PET-OMat-S (machine-learned potential) gives C3Si5 (Cm, no. 8) (8 GPa) a mean atomic volume of 11 Å³/atom. MACE-MPA-0 (machine-learned potential) gives Zn3SSeTe (Cm, no. 8) (uniaxially strained by -2.4% along [010]) a mean atomic volume of 24 Å³/atom. r2SCAN+D3(BJ) predicts that bismuth disulfide (BiS2) (Pa-3, no. 205) has a mean atomic volume of 25 Å³/atom. PBE predicts that Ag3Cu3Sn2 (Pmm2, no. 25) has a mean atomic volume of 17 Å³/atom. rev-vdW-DF2 gives ordered WS1.5Te0.5 (P3m1, no. 156) a mean atomic volume of 20 Å³/atom. PBE predicts that TiHfSi (P63/mmc, no. 194) (biaxially strained by +2.4% in the (0001) plane) has a mean atomic volume of 17 Å³/atom. CHGNet 0.3.0 (machine-learned potential) predicts that GaSb3SeTe5 (Imm2, no. 44) (uniaxially strained by +2% along [010]) has a mean atomic volume of 31 Å³/atom. PET-MAD-S 1.6 (machine-learned potential) gives Zr5CuPb3 (P63/mcm, no. 193) (biaxially strained by +0.5% in the (10-10) plane) a mean atomic volume of 22 Å³/atom. Measurements on LaTaO4 (Cmc21) find a volume of 13.63 Å³/atom (diffraction). r2SCAN gives LaTaO4 (P-4m2) a mean atomic volume of 13 Å³/atom. In the lab, unstrained KPd2O3 (R-3m) shows a volume of 16.66 Å³/atom (293 K, diffraction). PBE predicts that KPd2O3 (R-3m) (-1% biaxial strain in the (0001) plane) has a mean atomic volume of 17 Å³/atom. PET-OMat-S (machine-learned potential) predicts that TiMnSi2 (P21) (-0.5% uniaxial strain along [001]) has a mean atomic volume of 13 Å³/atom. Experimentally, GeSe (Pnma) has a volume of 22.57 Å³/atom (diffraction). PET-OMAD-S (machine-learned potential) gives cubic germanium monoselenide a mean atomic volume of 21 Å³/atom.